DFT results

Task: estimate the r2SCAN+D3(BJ) result for B3 aluminum monophosphide (at 6 GPa).
Answer: mean atomic volume 19.2 Å3/atom

Task: estimate the PET-OMAD-S (machine-learned potential) result for AlCu in R-3m.
Answer: mean atomic volume 13.5 Å3/atom
Measurements on AlCu (C2/m) find a volume of 14.03 Å³/atom (diffraction).

Task: estimate the PET-OMAD-S (machine-learned potential) result for rhombohedral KNbO3 in R3m (at 6 GPa).
Answer: mean atomic volume 12.3 Å3/atom
When KNbO3 (P4mm) at ambient pressure is measured, the volume is 12.98 Å³/atom (diffraction).

Task: estimate the PET-OMAD-S (machine-learned potential) result for Sr2N in R-3m.
Answer: mean atomic volume 30.5 Å3/atom

Q: What does SevenNet-0 (machine-learned potential) give for Nb3Sb in Pm-3n?
A: The mean atomic volume is 18.7 Å3/atom.
In the lab, it shows a volume of 18.24 Å³/atom (diffraction).

Task: estimate the GFN1-xTB (tight binding) result for germanium-I (at 2 GPa).
Answer: mean atomic volume 23.7 Å3/atom
Measurements on Ge (Fd-3m) at ambient pressure find a volume of 22.64 Å³/atom (298 K, diffraction).

Q: What does PBEsol give for zinc-blende cadmium(II) telluride in F-43m (-1% biaxial strain in the (110) plane)?
A: The mean atomic volume is 34.0 Å3/atom.
As measured, unstrained CdTe (F-43m) has a volume of 34.01 Å³/atom (diffraction).

Task: estimate the PBEsol result for CaGaHSn in P3m1.
Answer: mean atomic volume 19.6 Å3/atom
Experiment gives it a volume of 20.68 Å³/atom (diffraction).

Q: What does PET-OMAD-S (machine-learned potential) give for Ru2SiTi in P4/mmm?
A: The mean atomic volume is 13.1 Å3/atom.

Task: estimate the r2SCAN result for AlHSiSr in P3m1 (-0.75% biaxial strain in the (0001) plane).
Answer: mean atomic volume 18.9 Å3/atom

Q: What does PBEsol give for ordered Mg0.75Cd0.25Ag in Im-3m?
A: The mean atomic volume is 17.8 Å3/atom.

Q: What does PBEsol give for C2NbTa2V in P3m1?
A: The mean atomic volume is 13.0 Å3/atom.

Task: estimate the PBEsol result for hcp metallic silver in P63/mmc.
Answer: mean atomic volume 16.7 Å3/atom
Experimentally, it has a volume of 17.81 Å³/atom (diffraction).

Task: estimate the SevenNet-0 (machine-learned potential) result for rock-salt magnesium monosulfide (+3% uniaxial strain along [110]).
Answer: mean atomic volume 18.1 Å3/atom
Experiment gives unstrained MgS (Fm-3m) a volume of 17.61 Å³/atom (diffraction).

Task: estimate the LDA result for B4 zinc monoxide (at 2 GPa).
Answer: mean atomic volume 11.1 Å3/atom
Measurements on ZnO (P63mc) at ambient pressure find a volume of 11.80 Å³/atom (diffraction).

Q: What does PBEsol give for CsNaS in P4/nmm (at 1 GPa)?
A: The mean atomic volume is 28.2 Å3/atom.
Experimentally, CsNaS (P4/nmm) at ambient pressure has a volume of 30.43 Å³/atom (diffraction).

Task: estimate the r2SCAN result for MoNb2Ru in P4/mmm.
Answer: mean atomic volume 16.2 Å3/atom

Task: estimate the PET-OMat-S (machine-learned potential) result for fcc calcium metal in Fm-3m (-1% biaxial strain in the (111) plane).
Answer: mean atomic volume 41.4 Å3/atom
In experiments on unstrained Ca (Fm-3m), the volume is 43.93 Å³/atom (298 K, diffraction).

Task: estimate the CHGNet 0.3.0+D3(BJ) (machine-learned potential) result for zinc-blende gallium(III) antimonide (at 0.5 GPa).
Answer: mean atomic volume 27.9 Å3/atom

Q: What does PBEsol give for tetragonal rutile tin(IV) oxide (-1.5% biaxial strain in the (001) plane)?
A: The mean atomic volume is 12.0 Å3/atom.
Experimentally, unstrained SnO2 (P42/mnm) has a volume of 11.92 Å³/atom (diffraction).

Q: What does LDA give for perovskite CMgNi3?
A: The mean atomic volume is 10.5 Å3/atom.

Task: estimate the r2SCAN result for H4Na2Pt in I4/mmm.
Answer: mean atomic volume 12.7 Å3/atom
Measurements on H4Na2Pt (I4/mmm) find a volume of 13.49 Å³/atom (diffraction).

Task: estimate the PBEsol result for cubic boron monoarsenide (+2.4% uniaxial strain along [001]).
Answer: mean atomic volume 13.8 Å3/atom
As measured, unstrained BAs (F-43m) has a volume of 13.63 Å³/atom (diffraction).

Task: estimate the r2SCAN result for rock-salt HfC in Fm-3m.
Answer: mean atomic volume 12.5 Å3/atom